When tetragonal CaLaNiH<sub>5</sub> (calcium lanthanum nickel hydride) in No. 107 is calculated with r2SCAN meta-GGA, the mean atomic volume is 11.0 Å3/atom.

When SrHBr in P4/nmm is calculated with r2SCAN meta-GGA, the mean atomic volume is 21.8 Å3/atom. In the lab, it shows a volume of 21.99 Å³/atom (diffraction).

When orthorhombic LuCuS<sub>2</sub> (lutetium copper sulfide) in No. 62 is calculated with r2SCAN meta-GGA, the mean atomic volume is 19.7 Å3/atom. As measured, it has a volume of 20.06 Å³/atom (diffraction).

When tetragonal Na-Pb-Bi compound NaPbBi<sub>2</sub> in No. 123 is calculated with r²SCAN+rVV10, the mean atomic volume is 29.4 Å3/atom.

We ran r²SCAN+D4 on MoONCl in P21/m and found that its mean atomic volume is 18.4 Å3/atom.

When monoclinic sodium antimonite (NaSbO<sub>2</sub>) in No. 15 is calculated with r²SCAN+rVV10, the mean atomic volume is 14.9 Å3/atom.

When orthorhombic PNS<sub>2</sub> in No. 20 is calculated with r²SCAN+rVV10, the mean atomic volume is 18.9 Å3/atom.

When rhombohedral TaReO<sub>6</sub> (tantalum rhenium oxide) in No. 146 is calculated with DFT (PBEsol), the mean atomic volume is 14.0 Å3/atom.